Crystal & Space group & Case & Theory & Remark & Result & lab value \\
\hline
MgZnO2 & Pmma & +2% biaxial strain in the (100) plane & PBE+D3(BJ) & - & cell volume per atom 12 Å³/atom & - \\
ordered Sn$_{0.25}$Si$_{0.75}$C & P$\bar{4}$3m, #215 & (111) plane strained biaxially by -0.5% & GFN1-xTB (tight binding) & - & calculated band-gap energy 2.1 eV & - \\
Ga1 In2 N4 Sc1 & Pm, #6 & - & GGA-PBEsol & - & reciprocal of the direction-averaged inverse hole effective mass 0.395 m₀ & - \\
C3 Nb1 Ta1 Ti1 & P$\bar{3}$m1, #164 & P$\bar{3}$m1 configuration, 0% heteroatomic pairs & optB88-vdW & - & cell volume per atom 11 Å³/atom & - \\
potassium cadmium fluoride (KCdF$_3$) & Pm$\bar{3}$m, #221 & lattice parameters set to KZnF$_3$ values & GGA-PBEsol & - & mean NN distance 2.194 angstrom; average of the 6 shortest interatomic distances from the Cd site 2.026 angstrom & - \\
MgCd4Te5 & Imm2 & +2.4% biaxial strain in the (010) plane & LDA & - & calculated band-gap energy 0.5 eV & - \\
ordered Sc$_{0.5}$In$_{0.5}$N & P4/mmm, #123 & - & LDA & - & lattice parameter a 3.194 angstrom; unit-cell parameter c 4.569 angstrom; density 6.691 g/cm³; mean NN distance 2.258 angstrom & - \\
Cu5 Ni4 Sn3 & P3m1, #156 & - & LAK & - & calculated band-gap energy 0.0 eV & - \\
Nb1 W2 & I4/mmm, #139 & - & GGA-PBE & - & D(E) averaged from about 0.2 eV below to about 0.2 eV above E$_F$ 0.414 states/eV per atom & - \\
Mo1 S2 Se6 W3 & P3m1, #156 & -3% [1$\bar{1}$00] uniaxial strain & GFN1-xTB (tight binding) & - & cell volume per atom 18 Å³/atom & - \\
WZ gallium arsenide & - & +3.6% [0001] uniaxial strain & GGA-PBEsol & - & lattice parameter a 3.969 angstrom; unit-cell parameter c 6.811 angstrom; density 5.169 g/cm³; mean NN distance 2.458 angstrom; shortest As–neighbor distance in the first coordination shell 2.458 angstrom; first-shell As bond distance (max.) 2.517 angstrom & unstrained GaAs (P63mc): a = 3.989, c = 6.564 Å (powder); unstrained GaAs (zincblende, F-43m): density = 5.31 g/cm³ (300 K) \\
Ge1 Si2 & P$\bar{3}$m1, #164 & (0001) plane strained biaxially by -2% & GW (G0W0 from PBE) & - & calculated band-gap energy 0.8 eV & - \\
MgSiO3 & R3c & - & GGA-PBE & - & cell volume per atom 9 Å³/atom & MgSiO3 (Pbca): volume = 10.43 Å³/atom (diffraction) \\
Gd1 In1 N2 & R$\bar{3}$m, #166 & (0001) plane strained biaxially by +3% & r²SCAN & - & max. atomic spin moment m$_s$ 6.752 Bohr magnetons & - \\
NbW5 & Cmmm & at 6 GPa & PET-MAD-S 1.6 (machine-learned potential) & - & cell volume per atom 16 Å³/atom & - \\
AlCu2InO4 & P-3m1 & - & GGA-PBE & - & K$_0$ 138 GPa & - \\
rock salt niobium nitride & - & - & r²SCAN+SOC & - & D(E) averaged from about 0.2 eV below to about 0.2 eV above E$_F$ 0.433 states/eV per atom; Fermi velocity averaged over the Fermi surface 8.917 10⁵ m/s; arithmetic mean of the Voigt and Reuss shear moduli 127.5 GPa; modulus of elasticity (Hill average) 338.2 GPa; elastic stiffness c11 678.1 GPa; elastic stiffness c12 148.2 GPa & shear modulus = 165 GPa (Voigt average of elastic constants measured by neutron scattering), Young's modulus = 400 GPa (sound velocity), C11 = 608 GPa (295 K, neutron scattering), C12 = 134 GPa (295 K, neutron scattering) \\
lithium zinc phosphate (LiZnPO$_4$) & I$\bar{4}$, #82 & - & PET-OMat-S (machine-learned potential) & - & elastic stiffness c44 40.50 GPa; VRH Poisson's ratio 0.305; polycrystalline P-wave velocity 5.563 km/s; transverse sound velocity v$_t$ of the polycrystalline aggregate 2.948 km/s; θ$_D$ from the mean sound velocity 424.9 K & - \\
Sn3 Sr4 & I$\bar{4}$3d, #220 & - & GGA-PBE & without LO-TO splitting & top zone-centre optical mode 111 cm⁻¹ & - \\
ordered Sn$_{0.125}$Si$_{0.375}$Ge$_{0.5}$ & Amm2, #38 & at 2 GPa & GGA-PBE & - & first-shell Ge bond distance (max.) 2.587 angstrom; relative volume change -2.922 % & - \\
Cr1 I1 Sb1 & P$\bar{6}$m2, #187 & lattice parameters set to WSbI values & optB88-vdW & - & calculated band-gap energy 0.0 eV & - \\
Cd1 I1 Mg1 P1 & P3m1, #156 & (0001) plane strained biaxially by -0.5% & r²SCAN+D3(BJ) & - & ΔE vs. the undeformed cell 0.532 meV/atom; direction-averaged in-plane stress σ$_{ip}$ (positive for tension) -0.537 GPa & - \\
Al1 Bi1 O6 Pb2 & Fm$\bar{3}$m, #225 & - & r²SCAN & - & ΔH$_f$ -1.6 eV per atom & - \\
Ni3HgO4 & Pm-3n & - & GGA-PBE & - & K$_0$ 179 GPa & - \\